hexagonal close-packed nickel | DFT-PBEsol | density of states N(E) averaged over approximately E_F ± 0.2 eV 2.063 states/eV per atom | near-E_F spin polarization -82.97 % | largest local magnetic moment (spin contribution) 0.682 Bohr magnetons; vs experimental value: Ni (Fm-3m): ordered moment 0.6 μB (for Ni, reduced to saturation at 0 K)
platinum palladium iridium silicide PtPd2IrSi4 (space group Pm, No. 6) | DFT (LDA) (remark: doubtful: the k-mesh, or the interpolation on it, may be too coarse) | density of states N(E) averaged over approximately E_F ± 0.2 eV 0.261 states/eV per atom
Na-Sc-Al compound NaScAl4 (space group Pm, No. 6) | DFT-r2SCAN | density of states N(E) averaged over approximately E_F ± 0.2 eV 0.450 states/eV per atom
BaAg5 (space group P6/mmm), on the lattice of BaPt5 | DFT-r2SCAN | density of states N(E) averaged over approximately E_F ± 0.2 eV 0.447 states/eV per atom
ordered Cd0.25Zn0.75Se0.25Te0.75 (space group P4/mmm, No. 123) | DFT (LDA) | density of states N(E) averaged over approximately E_F ± 0.2 eV 0.476 states/eV per atom
tungsten rhenium molybdenum oxide W2ReMoO8, two-dimensional (2D) nanosheet, +1.5% equibiaxial in-plane strain | DFT (LDA) | density of states N(E) averaged over approximately E_F ± 0.2 eV 0.253 states/eV per atom
ordered Sn0.5Ge0.5 (space group Fmmm, No. 69), (001) biaxial strain, ε = +1.5% | DFT-PBE | density of states N(E) averaged over approximately E_F ± 0.2 eV 0.417 states/eV per atom | average electron speed at the Fermi level 8.617 10⁵ m/s | strain energy per atom 3.734 meV atom⁻¹ | ⟨σ_∥⟩ (tension positive) 1.680 GPa
Ge2C (space group P3m1) | rSCAN | density of states N(E) averaged over approximately E_F ± 0.2 eV 0.139 states/eV per atom
MnCoSb2As2 (space group Pm) | DFT-PBE | density of states N(E) averaged over approximately E_F ± 0.2 eV 0.443 states/eV per atom | near-E_F spin polarization -35.48 % | largest local magnetic moment (spin contribution) 2.291 Bohr magnetons
BiP3Se2Te4 (space group Imm2, No. 44), under 6 GPa | DFT-PBEsol (remark: doubtful: it relaxed to a cell whose proportions differ from the given one's by over 8%) | density of states N(E) averaged over approximately E_F ± 0.2 eV 0.471 states/eV per atom
ordered SnS1.5Se0.5 (space group P3m1, No. 156), under 1.5 GPa | r2SCAN+D3(BJ) (remark: doubtful) | density of states N(E) averaged over approximately E_F ± 0.2 eV 0.125 states/eV per atom
Co4GeMn2Sb (space group R-3m, No. 166) | DFT-r2SCAN | density of states N(E) averaged over approximately E_F ± 0.2 eV 0.216 states/eV per atom | near-E_F spin polarization 98.59 % | largest local magnetic moment (spin contribution) 3.390 Bohr magnetons
Hf-Rh compound HfRh3 (space group Pm-3m, No. 221), under 5 GPa | rSCAN | density of states N(E) averaged over approximately E_F ± 0.2 eV 0.770 states/eV per atom | average electron speed at the Fermi level 4.818 10⁵ m/s
palladium (Pd) (space group Fm-3m, No. 225) | DFT-PBE | density of states N(E) averaged over approximately E_F ± 0.2 eV 2.261 states/eV per atom | average electron speed at the Fermi level 2.810 10⁵ m/s
W-Rh compound WRh3 (space group P63/mmc, No. 194) | DFT-PBEsol | density of states N(E) averaged over approximately E_F ± 0.2 eV 0.766 states/eV per atom
indium titanium molybdenum oxide In2TiMoO6 (space group P4/mmm, No. 123) | revPBE (remark: doubtful) | density of states N(E) averaged over approximately E_F ± 0.2 eV 0.476 states/eV per atom
barium lead tin selenide BaPbSn2Se6 (space group P4/mmm, No. 123) | DFT-PBE | density of states N(E) averaged over approximately E_F ± 0.2 eV 0.406 states/eV per atom
Cd-In compound CdIn2 (space group Fm-3m, No. 225), in the AuIn2 lattice | BLYP+SOC | density of states N(E) averaged over approximately E_F ± 0.2 eV 0.401 states/eV per atom | average electron speed at the Fermi level 12.21 10⁵ m/s
InSSeTl (space group P4/mmm, No. 123), (100) plane strained biaxially by +3.6%, remaining dimensions unchanged | PW91 | density of states N(E) averaged over approximately E_F ± 0.2 eV 0.593 states/eV per atom | average electron speed at the Fermi level 6.284 10⁵ m/s | strain energy per atom 21.52 meV atom⁻¹ | ⟨σ_∥⟩ (tension positive) 3.233 GPa
Mo-Rh-Ni-Al compound Mo2RhNiAl4 (space group R-3m, No. 166), under 12 GPa | DFT-r2SCAN | density of states N(E) averaged over approximately E_F ± 0.2 eV 0.883 states/eV per atom
hafnium monophosphide (HfP) (space group Fm-3m, No. 225) | DFT-PBEsol | density of states N(E) averaged over approximately E_F ± 0.2 eV 0.423 states/eV per atom | average electron speed at the Fermi level 8.700 10⁵ m/s
barium tantalum ruthenium oxide Ba2TaRuO6 (space group P4/mmm, No. 123), uniaxial strain ε = -3% along [100] | DFT-PBEsol | density of states N(E) averaged over approximately E_F ± 0.2 eV 0.388 states/eV per atom | largest local magnetic moment (spin contribution) 0.035 Bohr magnetons
lead tin arsenide PbSnAs2 (space group P-6m2, No. 187), in the PbSnSb2 lattice | WC (remark: doubtful) | density of states N(E) averaged over approximately E_F ± 0.2 eV 0.391 states/eV per atom
4H-Ag (space group P63/mmc) | DFT-r2SCAN | density of states N(E) averaged over approximately E_F ± 0.2 eV 0.260 states/eV per atom | average electron speed at the Fermi level 14.28 10⁵ m/s
Au-In compound AuIn (space group Pm-3m, No. 221) | DFT-PBEsol | density of states N(E) averaged over approximately E_F ± 0.2 eV 0.448 states/eV per atom | total-energy difference E − E_P4/mmm 27.23 meV atom⁻¹
hcp scandium | DFT (LDA) | density of states N(E) averaged over approximately E_F ± 0.2 eV 1.952 states/eV per atom
AlCu (space group P4/mmm), +2% biaxial strain in the (110) plane, other dimensions held | DFT-PBE | density of states N(E) averaged over approximately E_F ± 0.2 eV 0.338 states/eV per atom | average electron speed at the Fermi level 9.951 10⁵ m/s | strain energy per atom 8.622 meV atom⁻¹ | ⟨σ_∥⟩ (tension positive) 4.822 GPa
tantalum tungsten carbide Ta4WC5 (space group I4/m, No. 87), uniaxial strain ε = +4.5% along [001] | DFT-PBE | density of states N(E) averaged over approximately E_F ± 0.2 eV 0.371 states/eV per atom | σ_uniaxial (tensile > 0) 22.88 GPa
molybdenum platinum sulfide MoPtS4 (space group P-6m2, No. 187) | DFT (LDA) | density of states N(E) averaged over approximately E_F ± 0.2 eV 0.541 states/eV per atom
KNbF3 (space group Pm-3m), at 12 GPa | vdW-DF-cx | density of states N(E) averaged over approximately E_F ± 0.2 eV 0.973 states/eV per atom
Hf3NbN4 (space group Pm-3m) | DFT-r2SCAN | density of states N(E) averaged over approximately E_F ± 0.2 eV 0.386 states/eV per atom
Co-Al compound CoAl3 (space group Pm-3m, No. 221), uniaxial strain ε = -1.2% along [111] | DFT (LDA) | density of states N(E) averaged over approximately E_F ± 0.2 eV 0.377 states/eV per atom | strain energy per atom 1.197 meV atom⁻¹ | σ_uniaxial (tensile > 0) -2.474 GPa